A15 Nb3Pt in Pm-3n, -3% biaxial strain in the (111) plane; r²SCAN; a-axis lattice constant: 5.129 Å; ρ_calc: 11.69 g/cc; average nearest-neighbour interatomic distance: 2.631 Å; shortest bond length from Pt to its first coordination sphere: 2.829 Å; distance from Pt to its farthest first-shell neighbor: 2.905 Å; (111) out-of-plane strain: 3.602 % [experiment: unstrained Nb3Pt (Pm-3n): a = 5.15 Å (experimental value quoted from earlier compilations), density = 11.5 g/cm³]
half-Heusler NiZnSb; GGA-PBEsol (remark: without LO-TO splitting); highest optical phonon frequency at Γ: 211 cm-1
AgInV2O6 in P4/mmm; GGA-PBEsol; a-axis lattice constant: 3.758 Å; c lattice constant: 7.554 Å; ρ_calc: 6.547 g/cc; average nearest-neighbour interatomic distance: 2.027 Å
Ta3VO10 in Pm, at 15 GPa; r²SCAN; a-axis lattice constant: 3.808 Å; lattice parameter b: 3.707 Å; c lattice constant: 12.47 Å; ρ_calc: 7.109 g/cc; average nearest-neighbour interatomic distance: 1.832 Å; shortest bond length from V to its first coordination sphere: 1.604 Å
hexagonal Fe2Ge; DFT-LDA; total magnetic moment per atom: 1.30 μB/atom
CaVSi in P4/nmm; MACE-MPA-0 (machine-learned potential); shear modulus (VRH average): 25.35 GPa; E_Hill: 66.00 GPa; elastic modulus C11: 75.44 GPa; elastic modulus C12: 51.38 GPa; elastic modulus C13: 41.52 GPa; elastic modulus C33: 80.32 GPa
fcc scandium; revPBE; average volume per atom: 25.4 Å^3/atom [experiment: volume = 23.41 Å³/atom (diffraction)]
Mn2Ni3Au3 in P-4m2; LDA (VWN); maximum atom-resolved spin moment: 3.698 Bohr magnetons